Computed values

Hf2Ge [I4/mcm] (ε_[110] = -0.5%, uniaxial) was studied in DFT-PBEsol (remark: without LO-TO splitting), where its highest zone-center phonon equals 259 cm-1. Within PET-OMat-S (machine-learned potential), Ti2Al [P63/mmc] is found to have a formation energy of -0.32 eV/atom. Within DFT (r2SCAN), SnSi3 [P-4m2] (at 0.5 GPa) is found to have a volume of 23.2 Å³/atom. Within DFT (r2SCAN), W2Si [I4/mcm] is found to have a volume of 14.4 Å³/atom. InN [F-43m] (-1.2% biaxial strain in the (001) plane) was studied in hybrid DFT (HSE06), where its theoretical smallest direct gap equals 0.478 eV. Experiment gives unstrained InN (zincblende, F-43m) a band gap of 0.61 eV (direct). Within mTASK, GaAl2P3 [C2221] is found to have a theoretical band gap of 2.80 eV. Zn2SnSiO6 [R3] was studied in r2SCAN+D3(BJ)-ATM (remark: without LO-TO splitting), where its highest zone-center phonon equals 780 cm-1. Within DFT-PBEsol, TaPt3 [Pm-3m] is found to have a volume of 15.4 Å³/atom. When TaPt3 (Pmmn) is measured, the volume is 15.39 Å³/atom (diffraction).